Calculated properties

cubic aluminium nitride (F-43m), +2.25% biaxial strain in (111), no Poisson relaxation; PBE; calculated band-gap energy: 3.2 eV [measured: unstrained AlN (zinc blende, F-43m): band gap 5.34 eV (indirect)]
hexagonal ordered W0.5Mo0.5SSe (P-6m2), +1.2% (0001) biaxial strain; PBE0; calculated band-gap energy: 1.5 eV [measured: W0.5Mo0.5SSe (alloy, P63/mmc): optical gap 1.74 eV (nanostructure, UV-Vis absorbance)]
tetragonal Bi2OTe2 (P4/nmm); PBE+D3(BJ); calculated band-gap energy: 0.5 eV
half-Heusler HfNiSi, +3% (001) biaxial strain; PBE0; calculated band-gap energy: 1.2 eV
titania-II (Pbcn), uniaxially strained by +2% along [010], zero transverse strain; vdW-DF-cx; calculated band-gap energy: 2.6 eV [measured: TiO2 (Pbcn): band gap 3.18 eV (powder, nanostructure, valence-loss EELS and UV-VIS diffuse reflectance)]
monoclinic ordered SnS0.6Se1.4 (Cm); HSE06@PBE; calculated band-gap energy: 1.2 eV
rhombohedral TiCrCSi (R3m), [0001] axis strained uniaxially by -4.5%; LDA; calculated band-gap energy: 0.0 eV
rhombohedral In2Bi2Te3 (R-3m), using the Al2Bi2Te3 cell parameters; LDA; calculated band-gap energy: 0.0 eV
trigonal ordered In0.5Al0.5P0.5As0.5 (P3m1); GW (G0W0@PBE); calculated band-gap energy: 2.0 eV
rhombohedral ordered Sc0.5In0.5N (R-3m), -2.4% (0001) biaxial strain; PBEsol; calculated band-gap energy: 1.6 eV
trigonal cadmium metaarsenate (P-31m); HSE06@PBE; calculated band-gap energy: 4.0 eV
orthorhombic ordered In0.75Al0.25P0.5As0.5 (Pmm2), ordered variant in Pmm2; PBEsol; calculated band-gap energy: 0.5 eV
orthorhombic ordered Sn0.25Si0.75O2 (Cmmm), -1% (001) biaxial strain; LDA; calculated band-gap energy: 3.0 eV
monoclinic MnSiCO (Cm), +0.75% (001) biaxial strain; PBE; calculated band-gap energy: 1.2 eV
CrSi (P213); PBE; calculated band-gap energy: 0.0 eV [measured: band gap 0 eV (metallic, no gap)]
β-molybdenum digermanide (I4/mmm), +1% biaxial strain in (001), no Poisson relaxation; r²SCAN; calculated band-gap energy: 0.0 eV [measured: unstrained MoGe2 (phase not stated): band gap 0 eV (metallic, no gap)]
ideal β-cristobalite germanium oxide (Fd-3m); HSE06@PBE; calculated band-gap energy: 4.5 eV [measured: GeO2 (rutile, P42/mnm): band gap 4.6 eV (single crystal, spectroscopic ellipsometry)]
hexagonal gallium(III) phosphide; HSE06; calculated band-gap energy: 2.2 eV [measured: GaP (P63mc): band gap 2.19 eV (nanostructure, film, 10 K, photoluminescence excitation)]
orthorhombic RbAuSe (Cmcm); r2SCAN+D3(BJ); calculated band-gap energy: 2.1 eV
MnCoSeTe, sheet; LDA; calculated band-gap energy: 0.0 eV
orthorhombic Ag4In2SnSb (Pmm2), at 1.5 GPa; PBEsol; calculated band-gap energy: 0.0 eV
cubic diamond (carbon); B3LYP; calculated band-gap energy: 6.4 eV [measured: band gap 5.6 eV (diamond, 300 K)]
BaSc2TiO6 (R32), at 10 GPa; PBEsol; calculated band-gap energy: 2.0 eV
monoclinic TiWAl6 (C2/m), [010] axis strained uniaxially by +1.5%; WC; calculated band-gap energy: 0.0 eV